Simulation summary

| Formula | Space group | Case | Method | Remark | Result | measured |
|---|---|---|---|---|---|---|
| Al$_5$P$_3$As$_2$ | C2 | - | LDA | doubtful | CBM effective mass 0.32 m_0 | - |
| CoIrGe$_2$ | Pmn2$_1$ | - | PET-OMat-S (machine-learned potential) | - | heat of formation -0.26 eV atom⁻¹ | - |
| Ce2AuZnSi2 | P-6m2 | - | r²SCAN | doubtful: the cell isn't fully relaxed | heat of formation -0.71 eV atom⁻¹ | - |
| Zn$_4$OTe$_3$ | P$\bar{4}$3m | -1.5% biaxial strain parallel to (001) | optB88-vdW | - | volume per atom 24.2 A^3/atom | - |
| K$_2$AgRhF$_6$ | Fm$\bar{3}$m | - | rev-vdW-DF2 | - | heat of formation -2.05 eV atom⁻¹ | - |
| Sr$_2$RuAlO$_6$ | Fm$\bar{3}$m | - | HSE | not the ground state | frequency of the lowest Γ-point optical mode (negative values denote imaginary frequencies) 31.16 cm^-1 | - |
| Hf$_2$Ga | I4/mmm | - | N12 | - | heat of formation -0.39 eV atom⁻¹ | - |
| NbWIr6 | P-6m2 | - | r²SCAN | - | phonon-limited in-plane resistivity ρ$_{ab}$ at 300 K 16.28 μΩ cm; phonon-limited resistivity along the c axis at 300 K 11.81 μΩ cm; total EPC strength λ 0.318; mean free path of electrons at 300 K 11.53 nm | - |
| BaV2PdO8 | P-3 | -2% biaxial strain in the (11-20) plane | SevenNet-l3i5 (machine-learned potential) | - | E$_{strain}$ 3.028 meV per atom; direction-averaged in-plane stress σ$_{ip}$ (positive for tension) -1.617 GPa | - |
| V$_2$WTa$_2$ | R$\bar{3}$m | - | SevenNet-l3i5 (machine-learned potential) | - | modulus of rigidity (Hill average) 43.54 GPa; E$_{Hill}$ 122.7 GPa; elastic stiffness c11 278.8 GPa; elastic stiffness c12 189.5 GPa; elastic stiffness c13 199.3 GPa; elastic stiffness c33 286.3 GPa | - |
| Fe$_7$Pt | Im$\bar{3}$m | - | EAM (force field) | - | volume per atom 11.5 A^3/atom | - |
| Sc$_4$ZrRh | P4/mmm | - | AM05 | doubtful: it includes the strain energy of another functional's geometry | heat of formation -0.28 eV atom⁻¹ | - |
| InGa$_4$AlP$_6$ | P3m1 | - | GFN1-xTB (tight binding) | - | bulk modulus B 71 GPa | - |
| Pt (platinum) | - | - | SCAN+rVV10 | - | volume per atom 14.7 A^3/atom | volume 15.09 Å³/atom (diffraction) |
| Sr$_2$HfSe$_4$ | Pbam | - | r²SCAN+D3(BJ) | doubtful: it includes the strain energy of another functional's geometry | heat of formation -2.00 eV atom⁻¹ | - |
| Hf$_2$PtS$_4$Se$_2$ | P3m1 | - | DD-r²SCANH | - | calculated smallest direct gap 1.965 eV | - |
| Al$_4$AsSb$_3$ | P$\bar{4}$m2 | uniaxial strain ε = +1% along [100] | LDA | - | volume per atom 27.2 A^3/atom | - |
| Sn$_2$O$_3$ (tin sesquioxide) | R$\bar{3}$ | - | GGA-PBEsol | - | calculated band gap 2.44 eV | - |
| Cd$_3$HgZn$_2$TeSe$_5$ | Cm | - | LDA | - | heat of formation -0.48 eV atom⁻¹ | - |
| Mg$_2$Zn$_3$Se$_4$Te | Imm2 | pressure: 2 GPa | r²SCAN | - | low-frequency dielectric constant 8.3 | - |
| Tl$_2$NbIO$_6$ | R3m | - | SevenNet-l3i5 (machine-learned potential) | - | heat of formation -1.23 eV atom⁻¹ | - |
| Ti$_6$GaN | R$\bar{3}$ | - | LAK | - | heat of formation -0.63 eV atom⁻¹ | - |
| Ta$_2$HfSi$_3$C$_6$ | P3m1 | - | r²SCAN+D3(BJ) | - | heat of formation -0.10 eV atom⁻¹ | - |
| ScGa$_2$AlN$_4$ | Amm2 | uniaxial strain ε = +1.5% along [100] | WC | - | volume per atom 12.2 A^3/atom | - |
| Sc$_3$ZnAl$_3$Si$_2$ | P$\bar{6}$2m | - | GGA-PBEsol | - | N(E) within ~0.2 eV of E$_F$ 0.532 states/eV per atom; modulus of rigidity (Hill average) 63.85 GPa; E$_{Hill}$ 158.0 GPa; elastic stiffness c11 176.6 GPa; elastic stiffness c12 64.65 GPa; elastic stiffness c13 63.52 GPa | - |
| Heusler MnCo2Si | Fm-3m | +0.5% biaxial strain in the (001) plane | HSE | - | frequency of the lowest Γ-point optical mode (negative values denote imaginary frequencies) 271.8 cm^-1 | - |
| AgCuTl2Se4 | I-42m | - | PET-OMat-S (machine-learned potential) | - | elastic stiffness c44 22.58 GPa; highest phonon frequency at q = 0 for the cell used in the calculation 178.5 cm^-1; polycrystalline Poisson's ratio ν (Hill average) 0.342; longitudinal sound velocity v$_l$ (polycrystalline) 3.128 km/s; isotropic aggregate V$_S$ 1.534 km/s; Debye temperature derived from elastic moduli 168.2 K | - |
| InAl$_5$N$_4$As$_2$ | R3 | - | PET-OMAD-S (machine-learned potential) | - | elastic stiffness c44 27.12 GPa; polycrystalline Poisson's ratio ν (Hill average) 0.321; longitudinal sound velocity v$_l$ (polycrystalline) 6.320 km/s; isotropic aggregate V$_S$ 3.247 km/s; Debye temperature derived from elastic moduli 430.6 K | - |
| ZrPt$_2$S$_2$Se$_4$ | P3m1 | - | rVV10 | - | elastic stiffness c33 40.12 GPa; elastic stiffness c44 17.69 GPa; polycrystalline Poisson's ratio ν (Hill average) 0.247 | - |
| CaYLiS$_3$ | C2/m | - | GGA-PBEsol | - | volume per atom 20.5 A^3/atom | - |
| ZrPtGe | F$\bar{4}$3m | biaxially strained by -4.5% in the (001) plane, cell otherwise fixed | r²SCAN | - | mean NN distance 2.592 angstrom; shortest Pt nearest-neighbour distance 2.592 angstrom; maximum first-shell Pt–neighbour separation r$_{max}$ 2.592 angstrom | - |
| Pb4SnS4Se | R-3m | -2% biaxial strain in the (0001) plane | GAM | - | volume per atom 28.4 A^3/atom | - |